Computed values

According to DFT (r2SCAN), PbS2 [I4/mcm] has a high-frequency dielectric constant ε_∞ of 11.8, an ε_ion of 69.4, a refractive index of 3.44, a birefringence of 0.158, a normal-incidence reflectivity from ε_∞ of 0.301 and an α_e of 13.4 Å³ per formula unit. At the DFT (r2SCAN) level, PbSeO3 [P21/m] shows a high-frequency dielectric constant ε_∞ of 4.34, an ε_ion of 25.8, a refractive index of 2.08, a birefringence of 0.128, a normal-incidence reflectivity from ε_∞ of 0.123 and an α_e of 10.0 Å³ per formula unit. When it is measured, the refractive index is 2.14 (mineral optics). According to hybrid DFT (HSE06), β-HfB2O5 has a high-frequency dielectric constant ε_∞ of 3.61, a refractive index of 1.90, a birefringence of 0.022, a normal-incidence reflectivity from ε_∞ of 0.096 and an α_e of 7.55 Å³ per formula unit. At the r²SCAN and HSE06 level, NaTl3Cu4Te2O12 [C2/m] shows a high-frequency dielectric constant ε_∞ of 4.54, a refractive index of 2.13, a birefringence of 0.180, a normal-incidence reflectivity from ε_∞ of 0.131, an α_e of 39.9 Å³ per formula unit and a largest ω_LO among the polar modes of 712 1/cm. At the hybrid DFT (HSE06) level, CsCuO2 [Cmcm] shows a high-frequency dielectric constant ε_∞ of 3.47, a refractive index of 1.86, a birefringence of 0.728, a normal-incidence reflectivity from ε_∞ of 0.091 and an α_e of 9.46 Å³ per formula unit. According to hybrid DFT (HSE06), alpha′-Ga2S3 [Cc] has a high-frequency dielectric constant ε_∞ of 5.24, a refractive index of 2.29, a birefringence of 0.060, a normal-incidence reflectivity from ε_∞ of 0.153 and an α_e of 15.4 Å³ per formula unit. Experiment gives it a size of the birefringence of 0.0239 (β, monoclinic, single crystal). Experiment gives Ga2S3 (γ, F-43m) an electronic permittivity of 5.8 (298 K, infrared reflectivity). According to DFT (r2SCAN), Sc2TiO5 [Cmcm] has a high-frequency dielectric constant ε_∞ of 4.44, an ε_ion of 16.9, a refractive index of 2.11, a birefringence of 0.065, a normal-incidence reflectivity from ε_∞ of 0.127 and an α_e of 12.7 Å³ per formula unit. At the r²SCAN+U and HSE06 level, UMo5O16 [P2] shows a high-frequency dielectric constant ε_∞ of 6.00, an ε_ion of 9.74, a refractive index of 2.45, a birefringence of 0.612, a normal-incidence reflectivity from ε_∞ of 0.176 and an α_e of 43.8 Å³ per formula unit. At the DFT (r2SCAN) level, Ca2CuNSe [P4/mmm] shows a high-frequency dielectric constant ε_∞ of 7.37, an ε_ion of 10.9, a refractive index of 2.72, a birefringence of 0.181, a normal-incidence reflectivity from ε_∞ of 0.213 and an α_e of 14.8 Å³ per formula unit. According to r²SCAN and r²SCAN+rVV10, monoclinic InSe has a high-frequency dielectric constant ε_∞ of 9.92, an ε_ion of 6.08, a refractive index of 3.15, a birefringence of 0.703, a normal-incidence reflectivity from ε_∞ of 0.268 and an α_e of 9.52 Å³ per formula unit. Measurements on InSe (phase not stated) find an electronic permittivity of 4.9 (along c). At the r²SCAN and r²SCAN+rVV10 level, CaSb2S4 [C2] shows a high-frequency dielectric constant ε_∞ of 7.21, an ε_ion of 23.9, a refractive index of 2.68, a birefringence of 0.426, a normal-incidence reflectivity from ε_∞ of 0.209 and an α_e of 28.5 Å³ per formula unit. At the r²SCAN+U and HSE06 level, infinite-layer SrFeO2 shows a high-frequency dielectric constant ε_∞ of 4.76, an ε_ion of 9.77, a refractive index of 2.18, a birefringence of 0.250, a normal-incidence reflectivity from ε_∞ of 0.138 and an α_e of 7.37 Å³ per formula unit.